Computed values

compound; space group; system; theory; remark; calculated minimum direct band gap [eV]; observed
WZ indium monoarsenide; -; +1.6% uniaxial strain along [0001], other dimensions held; LAK; doubtful: the gap is so narrow that the bands may be crossed or inverted; 0.133; InAs (wurtzite, P63mc): band gap 0.44 eV (nanostructure, 300 K, polarized photocurrent spectroscopy)
KInS; P2₁/m, #11; +3% biaxial strain in the (001) plane; hybrid DFT (HSE06); -; 1.908; -
Mg₂PN₃; Cmc2₁, #36; +1% biaxial strain in the (100) plane; DD-r2SCANH; -; 6.801; -
Al₂BAs₃; I4̄m2, #119; at 4 GPa; hybrid DFT (HSE06); -; 1.681; -
SrPbSO₆; P312, #149; on the lattice of SrGeSO6; hybrid DFT (HSE06); -; 4.642; -
Mg2ZnAs2; P3m1; -2.25% biaxial strain in the (0001) plane; AM05; -; 0.779; -
CsCd4P2As; P4/mmm; -; r2SCAN+D3(BJ); -; 0.869; -
Pb3P4; P-43m; -; r2SCAN+D3(BJ); -; 0.289; -
AZTS (Ag₂ZnSnS₄); I4̄2m, #121; -; hybrid DFT (HSE06); -; 1.443; -
SrAg₂S₂; I4₁/amd, #141; +2% uniaxial strain along [110]; M08-SO; -; 4.775; -
Pb₂CdTeO₆; Fm3̄m, #225; -; hybrid DFT (HSE06); -; 3.562; -
SrSnSe₂; Cm, #8; -; DFT (LDA); -; 0.273; -